First-principles data

| Formula | Space group | System | Functional | Remark | Highest Γ-point phonon frequency [cm^-1] | lab value |
|---|---|---|---|---|---|---|
| CaF2 | Fm-3m | - | SevenNet-l3i5 (machine-learned potential) | without LO-TO splitting | 302 | highest zone-centre phonon = 320 cm⁻¹ (fluorite, Raman spectroscopy) |
| Cd5Cu | #123 | - | HSE | doubtful: it relaxed to a cell whose proportions differ from the given one's by over 8%; without LO-TO splitting | 136 | - |
| EuOCl | R-3m | - | GGA-PBEsol | without LO-TO splitting | 410 | - |
| Na2ThAs2 | P-3m1 | - | r²SCAN | without LO-TO splitting | 199 | - |
| V4InGa | C2/m | - | PET-OMat-S (machine-learned potential) | without LO-TO splitting | 293 | - |
| BaO8Si2Sr2Zn | #164 | -1.5% equibiaxial strain in (11-20) | r²SCAN | without LO-TO splitting | 1035 | - |
| CaF2-type NiSi2 | - | [110], [001] shear strain component = +4.5% | GGA-PBEsol | without LO-TO splitting | 346 | - |
| InOSr3 | #221 | lattice parameters set to Ba3InO values | SevenNet-0 (machine-learned potential) | without LO-TO splitting | 144 | - |
| Ru2Si | #225 | under 8 GPa pressure | CHGNet 0.3.0 (machine-learned potential) | without LO-TO splitting | 306 | - |
| HgSeTe3Zn3 | #156 | - | r²SCAN | without LO-TO splitting | 216 | - |
| Ba2O6PbSn | #12 | ε_[100] = +1%, uniaxial | r²SCAN | without LO-TO splitting | 686 | - |
| HgSeTeZn | #160 | - | GGA-PBEsol | without LO-TO splitting | 216 | - |
| Cd6Se5Te3Zn2 | #156 | - | Stillinger-Weber (force field) | without LO-TO splitting | 300 | - |
| MgO3Si post-perovskite | - | [010], [100] shear strain component = +1.12% | HSE | without LO-TO splitting | 837 | unstrained MgO3Si (R-3): highest zone-centre phonon = 802 cm⁻¹ (powder, 293 K, Raman spectroscopy) |
| YNiAs | P63/mmc | - | HSE | without LO-TO splitting | 260 | - |
| Cd2Pb4S3Se3 | #12 | - | r²SCAN | without LO-TO splitting | 213 | - |
| PTeTi | #71 | lattice parameters set to TiPSe values | GGA-PBEsol | without LO-TO splitting | 446 | - |
| AlCdGaS2SeTe | #1 | - | GGA-PBEsol | without LO-TO splitting | 428 | - |
| ordered Al0.5In0.5N | #115 | +3% axial strain along [100] at fixed cross-section | r²SCAN | without LO-TO splitting | 621 | - |
| Ba2Au | P-3m1 | - | GGA-PBEsol | without LO-TO splitting | 90 | - |
| AgF6KZr | #149 | - | r²SCAN | without LO-TO splitting | 565 | - |
| Ag2GeS4Zn | #7 | lattice parameters set to Ag2ZnSiS4 values | r²SCAN | without LO-TO splitting | 400 | - |
| hexagonal Si2Y | - | +3.6% axial strain along [1-100] at fixed cross-section | r²SCAN | without LO-TO splitting | 365 | - |
| CdCuS3Sc | #8 | - | r²SCAN | without LO-TO splitting | 374 | - |
| CaCuPtSr | #216 | - | r²SCAN | without LO-TO splitting | 181 | - |
| Ge2W | #139 | +1% equibiaxial strain in (001) | HSE | without LO-TO splitting | 283 | - |
| BC4CuN4 | #215 | ε_[001] = -1.5%, uniaxial | MACE-MPA-0 (machine-learned potential) | without LO-TO splitting | 2289 | - |
| La3Al2 | Immm | - | GGA-PBEsol | without LO-TO splitting | 308 | - |
| AgF6Te | #225 | - | r²SCAN | without LO-TO splitting | 462 | - |
| HgK2Se4Sn | #121 | -1.5% equibiaxial strain in (001) | PET-MAD-S 1.6 (machine-learned potential) | without LO-TO splitting | 235 | - |
| AlO3Sc | #11 | - | MACE-MPA-0 (machine-learned potential) | without LO-TO splitting | 743 | - |
| ordered WGe0.25Si1.75 | #99 | - | GGA-PBEsol | without LO-TO splitting | 436 | - |